Relaxed structures from a DFT study of Co on Li's site in LiTaO3 (R3c)

They can include metastable forms and reference structures, such as a clean host or a free molecule. Learned potentials proposed many of the starting structures, and made any amorphous part.

A periodic cell (CoLi37O114Ta38, charge +3, atomic moments summing to 1 μB), relaxed in r2SCAN with forces of up to 0.13 eV/Å left:
190
Lattice="7.706 10.3812 4.6005 12.8434 -1.483 -4.6005 -5.1374 11.8642 -4.6005" pbc="T T T"
Co 7.697 10.398 -8.92
O 8.332 9.066 -7.702
O 6.236 10.503 -7.69
O 8.539 11.573 -7.705
Li 5.133 8.876 -6.927
Li 10.294 8.905 -6.919
Li 7.69 13.362 -6.913
Ta 10.298 5.942 -6.189
Ta 2.567 10.35 -6.186
Ta 10.255 14.838 -6.189
Ta 7.702 10.375 -6.099
O 9.269 4.622 -5.251
O 4.499 7.464 -5.253
O 9.623 7.487 -5.272
O 6.724 9.025 -5.262
O 11.837 9.058 -5.252
O 4.245 10.168 -5.273
O 9.367 10.201 -5.268
O 7.031 11.906 -5.265
O 9.255 13.482 -5.272
O 6.789 14.614 -5.255
O 11.914 14.609 -5.252
O 12.205 2.966 -5.235
O 6.789 5.715 -5.249
O 11.926 5.716 -5.238
O 1.562 9.056 -5.234
O -0.957 10.191 -5.233
O 1.942 11.906 -5.25
O 12.21 11.915 -5.248
O 4.129 13.508 -5.248
O 9.64 16.362 -5.236
O 11.88 17.981 -5.231
Li 10.284 2.992 -4.605
Li 2.567 7.41 -4.586
Li 7.715 7.389 -4.573
Li 12.848 7.41 -4.587
Li 0.032 11.837 -4.603
Li 5.117 11.866 -4.575
Li 10.292 11.877 -4.578
Li 7.707 16.313 -4.588
Li 12.815 16.299 -4.604
Ta 10.197 0.065 -3.965
Ta -2.464 13.36 -3.98
Ta 15.388 17.707 -3.974
Ta 7.729 4.447 -3.91
Ta 12.849 4.44 -3.889
Ta -0.008 8.895 -3.889
Ta 5.112 8.887 -3.887
Ta 10.295 8.878 -3.888
Ta 2.563 13.328 -3.908
Ta 7.713 13.37 -3.887
Ta 12.835 13.36 -3.909
Ta 10.277 17.8 -3.889
O 10.936 1.51 -2.969
O 3.577 3.134 -2.95
O 8.716 3.111 -2.958
O 11.194 4.227 -2.953
O 6.141 7.576 -2.95
O 8.631 8.687 -2.959
O 0.637 10.436 -2.952
O 5.779 10.426 -2.96
O 10.918 10.426 -2.954
O 16.045 10.428 -2.955
O -1.582 12.018 -2.961
O 8.711 12.026 -2.958
O 0.911 13.14 -2.958
O 6.062 13.137 -2.952
O 13.497 14.888 -2.96
O 11.292 16.476 -2.951
O 3.498 17.577 -2.952
O 13.775 17.608 -2.962
O 10.927 19.341 -2.953
O 8.663 -0.208 -2.938
O 5.779 1.529 -2.943
O 13.854 3.11 -2.949
O 6.061 4.239 -2.939
O 3.213 5.985 -2.945
O 8.352 5.974 -2.946
O 13.488 5.965 -2.937
O 0.994 7.581 -2.934
O 11.282 7.563 -2.943
O -1.663 8.691 -2.95
O 3.48 8.691 -2.942
O 13.762 8.682 -2.944
O 3.57 12.024 -2.944
O 13.851 12.025 -2.936
O 11.201 13.141 -2.946
O 16.339 13.135 -2.941
O -1.953 14.837 -2.94
O 3.211 14.877 -2.937
O 8.358 14.884 -2.944
O 1.006 16.477 -2.938
O 6.15 16.471 -2.941
O 16.399 16.517 -2.939
O 8.639 17.593 -2.934
Li 7.7 1.482 -2.274
Li -0.005 5.939 -2.292
Li 5.14 5.942 -2.283
Li 10.277 5.922 -2.291
Li 15.414 5.922 -2.29
Li 2.564 10.379 -2.292
Li 7.707 10.378 -2.296
Li 12.835 10.372 -2.286
Li 0.002 14.831 -2.278
Li 5.148 14.821 -2.285
Li 10.28 14.832 -2.297
Li 15.416 14.824 -2.28
Li 7.707 19.28 -2.29
Ta 0.059 3.001 -1.662
Ta 5.163 3 -1.636
Ta 10.276 2.957 -1.605
Ta 2.562 7.402 -1.591
Ta 7.71 7.416 -1.606
Ta 12.857 7.41 -1.591
Ta 17.948 7.437 -1.643
Ta -0.004 11.866 -1.604
Ta 5.142 11.857 -1.606
Ta 10.274 11.86 -1.608
Ta 15.377 11.862 -1.634
Ta 2.59 16.278 -1.633
Ta 7.702 16.322 -1.591
Ta 12.857 16.32 -1.61
Ta 5.133 20.727 -1.638
O 4.115 1.591 -0.687
O 1.668 2.755 -0.662
O 14.507 7.196 -0.651
O 7.066 8.946 -0.656
O 17.336 8.972 -0.673
O 9.273 10.541 -0.654
O 6.788 11.652 -0.657
O 17.122 11.654 -0.689
O 1.899 17.895 -0.687
O 4.119 19.425 -0.67
O 1.716 0.002 -0.606
O 6.772 2.751 -0.642
O 4.497 4.481 -0.627
O 9.634 4.487 -0.646
O 1.553 6.08 -0.65
O 6.696 6.1 -0.641
O 11.845 6.09 -0.637
O 4.209 7.205 -0.626
O 9.354 7.198 -0.643
O 1.927 8.942 -0.638
O 12.208 8.938 -0.63
O 19.731 10.349 -0.587
O 4.132 10.543 -0.641
O 14.426 10.545 -0.626
O 11.922 11.642 -0.643
O 1.645 11.658 -0.646
O 4.511 13.396 -0.641
O 9.642 13.396 -0.643
O 14.786 13.383 -0.642
O 1.571 15.007 -0.639
O 6.711 14.995 -0.624
O 11.852 14.991 -0.646
O 4.206 16.11 -0.625
O 9.356 16.105 -0.639
O 7.065 17.858 -0.648
O 1.716 20.785 -0.59
Li 2.568 4.463 0.016
Li 7.701 4.45 -0.001
Li 5.145 8.902 -0.014
Li 10.27 8.895 -0.01
Li 15.4 8.88 0.008
Li 7.713 13.334 -0.023
Li 12.851 13.331 -0.005
Li 2.579 13.351 -0.003
Li 5.154 17.79 0.008
Ta 5.142 5.937 0.708
Ta 10.278 5.912 0.682
Ta 2.55 10.389 0.677
Ta 7.708 10.377 0.679
Ta 12.84 10.377 0.706
Ta 5.144 14.82 0.708
Ta 10.309 14.841 0.668
O 8.711 9.05 1.63
O 6.054 10.179 1.632
O 8.359 11.917 1.627
O 3.493 5.704 1.663
O 5.801 7.468 1.689
O 10.905 7.461 1.671
O 3.58 9.071 1.675
O 13.862 9.066 1.665
O 11.188 10.182 1.684
O 6.137 13.485 1.694
O 8.64 14.616 1.669
O 5.766 16.367 1.663
Li 7.75 7.4 2.193
Li 5.099 11.834 2.18
Li 10.272 11.891 2.177

A periodic cell (CoLi15O48Ta16, charge +3, atomic moments summing to 1 μB), relaxed in r2SCAN with forces of up to 0.12 eV/Å left:
80
Lattice="5.1374 -8.8982 0 -5.1374 -8.8982 0 -5.1374 -2.9661 -9.201" pbc="T T T"
Li -5.159 -11.789 -9.174
Li -7.642 -7.42 -9.182
Li -2.625 -7.439 -9.166
Ta -5.14 -14.818 -8.47
Ta -7.785 -10.36 -8.457
Ta -2.549 -10.44 -8.454
Ta -5.094 -5.865 -8.453
O -4.148 -16.133 -7.475
O -6.775 -15.027 -7.48
O -1.627 -15.008 -7.53
O -4.5 -13.305 -7.477
O -6.727 -11.68 -7.527
O -4.215 -10.598 -7.506
O -1.92 -8.872 -7.523
O -7.083 -8.831 -7.511
O -4.118 -7.231 -7.514
O -4.202 -19.425 -7.398
O -1.617 -11.707 -7.401
Li -5.139 -8.884 -7.434
O -4.454 -4.423 -7.407
Li -2.558 -13.353 -6.839
Li -0.027 -8.892 -6.839
Li -2.564 -4.408 -6.848
Ta -2.61 -16.288 -6.219
Ta -5.137 -11.897 -6.219
Ta -0.004 -11.859 -6.196
Ta -2.535 -7.38 -6.217
O -3.522 -17.579 -5.163
O -3.211 -14.746 -5.224
O -6.163 -13.19 -5.22
O -3.56 -12.036 -5.163
O -5.876 -10.35 -5.177
O -0.581 -10.318 -5.153
O -3.51 -8.793 -5.181
O -0.909 -7.62 -5.21
O -6.036 -7.523 -5.181
O -3.204 -5.943 -5.164
O -1.035 -13.126 -5.149
O -3.523 -3.215 -5.144
Li 0.011 -14.686 -4.673
Li -2.459 -10.45 -4.678
Li 2.445 -10.422 -4.694
Li 0.005 -5.916 -4.529
Ta -5.141 -8.888 -4.208
Ta -2.607 -13.381 -3.883
Ta -0.023 -8.836 -3.879
Ta -2.518 -4.447 -3.884
O -1.579 -14.644 -2.864
O -4.231 -13.553 -2.895
O 0.917 -13.637 -2.913
O -2.004 -11.754 -2.921
O 1.075 -10.172 -2.91
O -1.628 -9.088 -2.858
O 0.649 -7.341 -2.893
O -1.553 -5.767 -2.889
O -1.93 -2.927 -2.861
O -1.47 -17.918 -2.71
O -4.293 -10.09 -2.709
O -4.525 -7.562 -2.706
Li -0.007 -11.847 -2.586
Li -2.523 -7.384 -2.259
Li 2.532 -7.361 -2.258
Li -0.013 -3.015 -2.269
Ta 0.004 -14.731 -1.573
Ta -2.505 -10.423 -1.575
Ta 2.483 -10.406 -1.576
Co -5.145 -8.891 -1.485
Ta -0.003 -5.926 -1.549
O -0.899 -16.322 -0.649
O -0.69 -13.298 -0.565
O -3.538 -11.677 -0.572
O 1.588 -11.725 -0.565
O -0.915 -10.546 -0.564
O 1.915 -8.88 -0.573
O -3.42 -8.844 -0.645
O -1.057 -7.224 -0.592
O 1.653 -6.181 -0.586
O -3.527 -6.101 -0.569
O -0.6 -4.351 -0.6
O -0.827 -1.486 -0.642

A periodic cell (CoLi37O114Ta38, charge +3, atomic moments summing to 1 μB), relaxed in r2SCAN with forces of up to 0.10 eV/Å left:
190
Lattice="7.706 10.3812 4.6005 12.8434 -1.483 -4.6005 -5.1374 11.8642 -4.6005" pbc="T T T"
O 8.386 8.915 -7.447
O 6.086 10.523 -7.443
O 8.628 11.71 -7.445
Li 5.107 8.89 -6.851
Li 10.29 8.881 -6.856
Li 7.705 13.371 -6.851
Ta 10.274 5.92 -6.167
Ta 2.548 10.379 -6.164
Ta 7.703 10.38 -6.223
Ta 10.276 14.842 -6.164
O 12.154 2.971 -5.19
O 9.255 4.604 -5.226
O 6.777 5.718 -5.224
O 11.918 5.708 -5.219
O 9.636 7.448 -5.208
O 4.498 7.468 -5.238
O 1.546 9.063 -5.214
O 6.707 9.084 -5.17
O 11.825 9.065 -5.237
O -0.944 10.231 -5.186
O 4.191 10.168 -5.209
O 9.32 10.169 -5.17
O 1.919 11.921 -5.226
O 7.075 11.889 -5.168
O 12.199 11.915 -5.225
O 4.123 13.509 -5.226
O 9.272 13.524 -5.207
O 6.779 14.611 -5.236
O 11.924 14.619 -5.224
O 9.633 16.37 -5.216
O 11.888 17.94 -5.192
Li 10.243 2.945 -4.567
Li 2.562 7.416 -4.577
Li 7.704 7.42 -4.636
Li 12.833 7.412 -4.589
Li -0.011 11.894 -4.561
Li 5.135 11.854 -4.638
Li 10.26 11.864 -4.64
Li 7.701 16.306 -4.571
Li 12.87 16.3 -4.563
Ta 10.269 -0.065 -3.866
Ta 7.676 4.409 -3.901
Ta 12.848 4.452 -3.864
Ta -0.01 8.884 -3.867
Ta 5.12 8.889 -3.885
Ta 10.283 8.889 -3.885
Ta 12.883 13.344 -3.9
Ta -2.631 13.381 -3.866
Ta 2.543 13.388 -3.9
Ta 7.702 13.36 -3.885
Ta 10.259 17.804 -3.864
Ta 15.462 17.83 -3.868
Li 7.7 10.381 -3.022
O 8.631 -0.209 -2.929
O 5.778 1.519 -2.908
O 10.923 1.505 -2.947
O 3.576 3.113 -2.942
O 8.707 3.113 -2.935
O 13.85 3.129 -2.92
O 6.045 4.225 -2.921
O 11.192 4.236 -2.921
O 3.185 5.954 -2.922
O 8.347 5.959 -2.914
O 13.495 5.973 -2.921
O 0.987 7.568 -2.921
O 6.125 7.571 -2.91
O 11.301 7.573 -2.924
O -1.656 8.68 -2.921
O 3.469 8.666 -2.922
O 8.629 8.676 -2.914
O 13.789 8.684 -2.924
O 0.63 10.43 -2.922
O 5.76 10.43 -2.918
O 10.921 10.422 -2.912
O 16.056 10.441 -2.939
O -1.596 12.03 -2.947
O 3.549 12.031 -2.916
O 8.713 12.037 -2.915
O 13.857 12.024 -2.919
O 0.904 13.143 -2.936
O 16.332 13.144 -2.91
O 6.057 13.153 -2.908
O 11.208 13.153 -2.913
O -1.938 14.868 -2.926
O 3.198 14.892 -2.922
O 8.334 14.907 -2.925
O 13.491 14.888 -2.938
O 0.994 16.477 -2.912
O 6.133 16.502 -2.927
O 11.275 16.481 -2.92
O 16.404 16.486 -2.927
O 3.476 17.589 -2.935
O 8.622 17.608 -2.917
O 13.775 17.609 -2.948
O 10.906 19.339 -2.926
Li 7.696 1.473 -2.272
Li 5.114 5.921 -2.261
Li 10.302 5.917 -2.328
Li 15.373 5.915 -2.285
Li -0.002 5.968 -2.286
Li 2.528 10.356 -2.331
Li 12.857 10.374 -2.263
Li -0.009 14.837 -2.274
Li 15.415 14.831 -2.274
Li 5.131 14.852 -2.259
Li 10.262 14.871 -2.323
Li 7.711 19.256 -2.303
Ta 10.277 2.935 -1.612
Ta 0.007 3.047 -1.606
Ta 5.097 2.951 -1.576
Ta 7.715 7.336 -1.645
Ta 2.552 7.397 -1.584
Ta 12.858 7.415 -1.583
Ta 17.895 7.385 -1.606
Ta 15.434 11.838 -1.575
Ta -0.035 11.874 -1.613
Ta 5.056 11.892 -1.646
Ta 10.332 11.914 -1.645
Ta 2.57 16.349 -1.575
Ta 7.691 16.33 -1.583
Ta 12.86 16.333 -1.613
Ta 5.195 20.709 -1.605
O 1.707 0.034 -0.681
O 4.063 1.615 -0.658
O 19.659 10.361 -0.682
O 17.111 11.614 -0.658
O 1.926 17.914 -0.658
O 1.737 20.745 -0.682
O 1.627 2.778 -0.609
O 6.761 2.757 -0.618
O 4.484 4.479 -0.606
O 9.629 4.494 -0.637
O 1.527 6.066 -0.647
O 6.695 6.086 -0.621
O 11.839 6.115 -0.609
O 4.195 7.17 -0.63
O 9.33 7.237 -0.613
O 14.525 7.192 -0.65
O 1.936 8.933 -0.612
O 6.984 8.903 -0.593
O 12.232 8.95 -0.63
O 17.321 8.921 -0.605
O 4.164 10.544 -0.614
O 9.338 10.5 -0.593
O 14.421 10.542 -0.604
O 1.638 11.657 -0.638
O 6.779 11.74 -0.592
O 11.927 11.657 -0.623
O 4.482 13.4 -0.622
O 9.611 13.363 -0.615
O 14.771 13.376 -0.615
O 1.569 15.007 -0.616
O 6.674 15.022 -0.631
O 11.833 14.994 -0.64
O 4.2 16.117 -0.608
O 9.329 16.098 -0.61
O 7.047 17.884 -0.646
O 4.151 19.442 -0.61
Li 5.036 8.822 -0.075
Li 10.381 8.851 -0.062
Li 7.682 13.469 -0.071
Li 7.678 4.439 0.032
Li 2.562 4.462 0.049
Li 12.853 13.336 0.03
Li 2.565 13.371 0.032
Li 15.406 8.89 0.062
Li 5.141 17.791 0.051
Ta 7.7 10.382 0.345
Ta 5.131 5.922 0.726
Ta 10.242 5.889 0.669
Ta 2.54 10.429 0.667
Ta 12.847 10.383 0.727
Ta 5.121 14.834 0.728
Ta 10.32 14.824 0.668
O 3.484 5.732 1.684
O 5.774 7.48 1.675
O 10.844 7.5 1.658
O 13.832 9.048 1.683
O 3.641 9.11 1.653
O 11.174 10.162 1.673
O 6.151 13.499 1.674
O 8.627 14.532 1.653
O 5.781 16.357 1.681
O 8.529 9.169 1.862
O 6.239 10.27 1.866
O 8.335 11.7 1.864
Li 7.67 7.379 2.32
Li 5.115 11.908 2.316
Li 10.316 11.855 2.318
Co 7.7 10.379 3.082

A periodic cell (CoLi37O114Ta38, charge +5, atomic moments summing to 2.7 μB), relaxed in r2SCAN with forces of up to 0.11 eV/Å left:
190
Lattice="7.706 10.3812 4.6005 12.8434 -1.483 -4.6005 -5.1374 11.8642 -4.6005" pbc="T T T"
Co 7.706 10.383 -8.914
O 8.311 9.06 -7.667
O 6.261 10.519 -7.668
O 8.548 11.566 -7.668
Li 5.122 8.884 -6.883
Li 10.295 8.891 -6.881
Li 7.703 13.369 -6.88
Ta 10.305 5.938 -6.158
Ta 2.56 10.353 -6.158
Ta 10.257 14.853 -6.158
Ta 7.708 10.381 -6.06
O 9.622 7.488 -5.254
O 4.243 10.171 -5.254
O 9.257 13.487 -5.253
O 12.205 2.952 -5.211
O 9.267 4.619 -5.223
O 6.79 5.715 -5.23
O 11.927 5.713 -5.215
O 4.5 7.471 -5.237
O 6.72 9.028 -5.237
O 1.554 9.061 -5.215
O 11.833 9.06 -5.236
O -0.976 10.201 -5.21
O 9.374 10.204 -5.239
O 1.936 11.912 -5.224
O 7.029 11.914 -5.238
O 12.208 11.922 -5.23
O 4.123 13.51 -5.23
O 6.789 14.615 -5.237
O 11.918 14.615 -5.223
O 9.64 16.371 -5.215
O 11.892 17.993 -5.209
Li 10.289 3.004 -4.602
Li 2.563 7.423 -4.565
Li 12.841 7.405 -4.564
Li 0.026 11.834 -4.603
Li 7.717 16.315 -4.565
Li 12.806 16.308 -4.604
Li 7.715 7.391 -4.544
Li 5.113 11.869 -4.544
Li 10.293 11.884 -4.543
Ta 10.156 0.065 -3.936
Ta 7.736 4.443 -3.887
Ta 12.848 4.432 -3.869
Ta -0.016 8.903 -3.868
Ta 5.114 8.891 -3.867
Ta 10.294 8.881 -3.867
Ta 2.55 13.325 -3.887
Ta -2.453 13.417 -3.937
Ta 7.713 13.372 -3.866
Ta 12.835 13.376 -3.887
Ta 15.416 17.663 -3.937
Ta 10.288 17.809 -3.869
O 8.641 -0.19 -2.91
O 5.762 1.527 -2.915
O 10.953 1.495 -2.942
O 8.719 3.1 -2.943
O 13.872 3.108 -2.936
O 3.577 3.15 -2.934
O 6.061 4.238 -2.913
O 11.192 4.215 -2.94
O 3.218 5.998 -2.93
O 8.351 5.97 -2.922
O 13.478 5.96 -2.916
O 0.993 7.596 -2.916
O 6.144 7.581 -2.929
O 11.283 7.565 -2.923
O -1.675 8.679 -2.935
O 3.48 8.694 -2.923
O 8.633 8.686 -2.932
O 13.748 8.686 -2.929
O 0.624 10.447 -2.941
O 5.775 10.428 -2.933
O 10.914 10.429 -2.929
O 16.034 10.421 -2.933
O -1.611 12.014 -2.943
O 3.564 12.029 -2.921
O 8.713 12.032 -2.932
O 13.851 12.028 -2.914
O 0.896 13.147 -2.943
O 6.063 13.136 -2.929
O 11.205 13.146 -2.921
O 16.348 13.125 -2.914
O -1.918 14.858 -2.91
O 3.209 14.879 -2.914
O 8.359 14.886 -2.923
O 13.507 14.898 -2.942
O 1.011 16.494 -2.915
O 6.155 16.461 -2.93
O 11.304 16.483 -2.94
O 16.396 16.479 -2.91
O 3.51 17.574 -2.933
O 8.651 17.59 -2.916
O 13.779 17.635 -2.943
O 10.923 19.358 -2.936
Li 10.283 5.92 -2.312
Li 15.355 5.903 -2.278
Li 0.004 5.996 -2.277
Li 5.152 5.962 -2.274
Li 2.555 10.38 -2.312
Li 7.706 10.381 -2.285
Li 12.811 10.378 -2.273
Li 5.157 14.803 -2.273
Li 10.282 14.843 -2.311
Li 7.76 19.245 -2.277
Li 7.677 1.497 -2.233
Li 0.028 14.849 -2.232
Li 15.415 14.798 -2.232
Ta 0.081 3.074 -1.729
Ta 17.851 7.431 -1.728
Ta 5.191 20.641 -1.727
Ta 10.29 2.92 -1.606
Ta 5.16 3.01 -1.624
Ta 2.561 7.408 -1.572
Ta 7.712 7.414 -1.588
Ta 12.856 7.412 -1.572
Ta -0.046 11.875 -1.606
Ta 5.135 11.861 -1.588
Ta 10.275 11.869 -1.588
Ta 15.364 11.862 -1.624
Ta 2.597 16.273 -1.624
Ta 7.705 16.325 -1.573
Ta 12.877 16.35 -1.607
O 4.081 1.594 -0.675
O 17.131 11.637 -0.675
O 1.909 17.915 -0.676
O 1.596 -0.015 -0.551
O 1.631 2.707 -0.626
O 6.762 2.748 -0.622
O 4.488 4.485 -0.598
O 9.625 4.47 -0.637
O 1.546 6.083 -0.638
O 6.688 6.104 -0.621
O 11.844 6.083 -0.623
O 4.203 7.214 -0.601
O 9.355 7.194 -0.617
O 14.51 7.196 -0.638
O 1.916 8.948 -0.623
O 7.072 8.946 -0.63
O 12.202 8.931 -0.601
O 17.39 8.96 -0.628
O 19.767 10.286 -0.551
O 4.122 10.549 -0.617
O 9.268 10.55 -0.629
O 14.423 10.543 -0.597
O 6.781 11.65 -0.629
O 11.921 11.638 -0.622
O 1.628 11.677 -0.636
O 4.512 13.404 -0.622
O 9.644 13.403 -0.618
O 14.791 13.381 -0.623
O 1.568 15.017 -0.623
O 6.715 15.001 -0.6
O 11.869 14.999 -0.637
O 4.209 16.118 -0.597
O 9.361 16.114 -0.623
O 7.064 17.866 -0.638
O 4.1 19.479 -0.626
O 1.758 20.871 -0.552
Li 5.146 8.919 -0.102
Li 10.255 8.893 -0.101
Li 7.722 13.332 -0.098
Li 7.675 4.445 -0.005
Li 2.559 4.499 0.037
Li 15.375 8.865 0.038
Li 12.863 13.322 -0.005
Li 2.582 13.377 -0.005
Li 5.187 17.78 0.038
Ta 10.265 5.838 0.645
Ta 2.494 10.438 0.646
Ta 10.364 14.868 0.645
Ta 5.133 5.929 0.719
Ta 7.707 10.381 0.692
Ta 12.849 10.379 0.72
Ta 5.137 14.836 0.719
O 3.493 5.717 1.689
O 10.934 7.426 1.686
O 5.809 7.481 1.712
O 8.699 9.04 1.66
O 3.533 9.066 1.687
O 13.854 9.065 1.688
O 6.05 10.194 1.661
O 11.169 10.19 1.714
O 8.373 11.911 1.66
O 6.143 13.475 1.713
O 8.653 14.655 1.686
O 5.774 16.364 1.689
Li 7.741 7.358 2.133
Li 5.072 11.863 2.132
Li 10.308 11.922 2.131

A periodic cell (CoLi15O48Ta16, charge +6), relaxed in r2SCAN with forces of up to 0.39 eV/Å left:
80
Lattice="5.1374 -8.8982 0 -5.1374 -8.8982 0 -5.1374 -2.9661 -9.201" pbc="T T T"
Li -7.66 -16.26 -9.189
Li -2.64 -16.301 -9.179
Li -5.12 -11.929 -9.17
Co -0.009 -11.867 -8.883
Ta -5.135 -14.825 -8.459
Ta -7.599 -10.364 -8.496
Ta -2.655 -10.292 -8.488
Ta -5.174 -6.041 -8.507
O -4.296 -19.606 -7.644
O -1.433 -11.704 -7.636
O -4.557 -4.283 -7.638
O -4.112 -16.15 -7.523
O -6.781 -15.037 -7.504
O -1.645 -15.031 -7.489
O -4.495 -13.276 -7.526
O -6.705 -11.72 -7.5
O -4.183 -10.589 -7.485
O -7.098 -8.889 -7.481
O -1.906 -8.834 -7.515
O -4.129 -7.213 -7.502
Li -7.697 -13.348 -6.952
Li -5.138 -17.778 -6.943
Li -2.584 -13.362 -6.922
Li -5.145 -8.894 -6.763
Ta -2.611 -16.313 -6.152
Ta -5.123 -11.893 -6.157
Ta -2.546 -7.38 -6.154
Ta 0.002 -11.868 -6.013
O -3.624 -17.645 -5.209
O -3.224 -14.787 -5.176
O -6.127 -13.183 -5.168
O -0.969 -13.227 -5.16
O -3.462 -12.107 -5.204
O -5.742 -10.331 -5.236
O -0.698 -10.34 -5.177
O -3.589 -8.698 -5.231
O -6.08 -7.648 -5.235
O -0.928 -7.604 -5.168
O -3.2 -5.835 -5.211
O -3.471 -3.117 -5.172
Li -7.655 -10.319 -4.67
Li -5.135 -14.819 -4.63
Li -2.65 -10.369 -4.63
Li -5.108 -6.001 -4.641
Ta -2.592 -13.402 -3.874
Ta -5.149 -8.888 -3.885
Ta -0.047 -8.855 -3.876
Ta -2.519 -4.436 -3.879
O -4.125 -10.227 -2.953
O -4.493 -7.341 -2.954
O -1.671 -18.002 -2.95
O -4.217 -13.572 -2.882
O 0.949 -13.543 -2.857
O -1.947 -11.838 -2.868
O 0.973 -10.201 -2.862
O -1.675 -9.067 -2.85
O 0.622 -7.366 -2.875
O -1.564 -5.756 -2.881
O -1.881 -2.917 -2.855
O -1.59 -14.707 -2.846
Li -5.093 -11.865 -2.451
Li -2.604 -16.346 -2.412
Li -2.594 -7.363 -2.398
Li -0.024 -11.861 -2.225
Ta 0.033 -14.767 -1.669
Ta -2.556 -10.43 -1.673
Ta 2.494 -10.384 -1.686
Ta -0.008 -5.928 -1.616
O -0.615 -13.328 -0.6
O -3.645 -11.647 -0.62
O 1.571 -11.647 -0.594
O -0.988 -10.602 -0.587
O 2.02 -8.816 -0.62
O -1.039 -7.287 -0.625
O -3.518 -6.219 -0.6
O 1.669 -6.139 -0.61
O -0.673 -4.372 -0.615
O -0.794 -16.373 -0.526
O -3.512 -8.924 -0.535
O -0.841 -1.401 -0.522

A periodic cell (CoLi15O48Ta16, charge +4, atomic moments summing to 3.8 μB), relaxed in r2SCAN with forces of up to 0.13 eV/Å left:
80
Lattice="5.1374 -8.8982 0 -5.1374 -8.8982 0 -5.1374 -2.9661 -9.201" pbc="T T T"
Li -7.653 -16.301 -9.175
Li -2.627 -16.28 -9.177
Li -5.123 -11.931 -9.178
Co 0.031 -11.87 -8.963
Ta -5.146 -14.825 -8.456
Ta -7.58 -10.358 -8.518
Ta -5.16 -6.054 -8.506
Ta -2.664 -10.344 -8.439
O -4.298 -19.602 -7.662
O -4.563 -4.288 -7.646
O -4.128 -16.142 -7.512
O -6.796 -15.034 -7.512
O -1.65 -15.032 -7.522
O -4.507 -13.275 -7.522
O -6.715 -11.708 -7.498
O -1.56 -11.692 -7.499
O -4.233 -10.564 -7.479
O -7.093 -8.877 -7.489
O -1.928 -8.836 -7.529
O -4.154 -7.231 -7.486
Li -5.148 -17.773 -6.967
Li -2.595 -13.354 -6.937
Li -7.708 -13.333 -6.929
Li -5.154 -8.892 -6.742
Ta -2.596 -16.312 -6.162
Ta -2.563 -7.392 -6.161
Ta -5.13 -11.887 -6.15
Ta -0.041 -11.867 -6.05
O -3.612 -17.644 -5.218
O -3.22 -14.789 -5.185
O -6.133 -13.187 -5.172
O -0.963 -13.242 -5.166
O -3.481 -12.103 -5.194
O -5.761 -10.337 -5.217
O -0.688 -10.333 -5.184
O -3.582 -8.707 -5.222
O -6.079 -7.64 -5.227
O -0.929 -7.598 -5.185
O -3.202 -5.848 -5.21
O -3.493 -3.134 -5.201
Li -7.672 -10.33 -4.664
Li -5.138 -14.818 -4.612
Li -2.643 -10.372 -4.616
Li -5.104 -6.007 -4.623
Ta -2.573 -13.408 -3.873
Ta -5.146 -8.897 -3.878
Ta -0.05 -8.845 -3.897
Ta -2.52 -4.427 -3.884
O -1.666 -17.997 -2.932
O -4.213 -13.564 -2.89
O 0.938 -13.528 -2.879
O -1.926 -11.845 -2.897
O -4.126 -10.22 -2.933
O 0.965 -10.203 -2.884
O -1.658 -9.085 -2.873
O 0.628 -7.357 -2.897
O -4.499 -7.345 -2.941
O -1.565 -5.749 -2.885
O -1.9 -2.903 -2.861
O -1.587 -14.702 -2.836
Li -5.101 -11.867 -2.437
Li -2.586 -7.382 -2.394
Li 2.538 -7.441 -2.349
Li -0.021 -11.859 -2.23
Ta 0.08 -14.761 -1.656
Ta 2.453 -10.343 -1.671
Ta -2.551 -10.46 -1.645
Ta 0.025 -5.928 -1.614
O -0.612 -13.334 -0.595
O -3.619 -11.685 -0.615
O 1.586 -11.651 -0.593
O -0.95 -10.608 -0.613
O -3.367 -8.9 -0.57
O 1.968 -8.805 -0.621
O -0.99 -7.282 -0.615
O -3.482 -6.182 -0.617
O 1.671 -6.142 -0.609
O -0.673 -4.37 -0.63
O -0.803 -16.389 -0.518
O -0.831 -1.386 -0.531
